DFT results

With r2SCAN-L, we obtain for HMnNiO3 [#36] a largest spin moment on one atom of 3.541 μB.
With r²SCAN, we obtain for Hg6Zn3Cd3Se4Te8 [C2] a volume of 31.4 Å³ per atom.
With r²SCAN, we obtain for ordered Sr0.2Ca0.8O [#12] a formation energy of -3.15 eV per atom.
Calculations on the neutral N self-interstitial in Y2ScZr3N6 [#12] (supercell size: 36 atoms, reference: pure elements) with r2SCAN+D3(BJ) yield a formation energy of 2.59 eV.
With mBEEF, we obtain for SnGeSi4 [#6] a calculated widest gap near the Fermi level of 0.377 eV and a calculated gap between filled and empty levels of 0.377 eV.
Experimentally, TlTe0.5S1.5 (Pnma) has a smallest direct gap of 1.61 eV (UV/Vis/NIR absorption). Calculations on ordered TlTe0.5S1.5 [#62] with HSE yield a calculated widest gap near the Fermi level of 1.571 eV and a calculated gap between filled and empty levels of 1.571 eV.
With r²SCAN, we obtain for the (100) HfCrSi surface [#62] (t_film = 13.3 Å) (remark: doubtful) a magnetic moment of 0.25 μB per atom.
With HSE, we obtain for the (11-20) SrMgPd4Sn2 surface [#166] (t_film = 9.0 Å) (remark: doubtful) a density of states within about 0.2 eV of the Fermi level of 0.341 states/eV per atom.